{"compound": "B2 RuGa", "space_group": "Pm-3m", "method": "PBEsol", "phonon-limited resistivity at 300 K [μΩ cm]": 11.2}
{"compound": "ZnSe", "system": "at 0.5 GPa", "experiment": "ZnSe (F-43m) at ambient pressure: volume 22.76 Å³/atom (diffraction)", "method": "PBEsol+SOC", "volume [Å³/atom]": 22.3}
{"compound": "Y₂ScInN₄", "space_group": "#99", "method": "MS2", "calculated smallest direct gap [eV]": 0.723}
{"compound": "InGa₂AlAs₄", "space_group": "#121", "method": "TPSS", "calculated smallest direct gap [eV]": 0.695}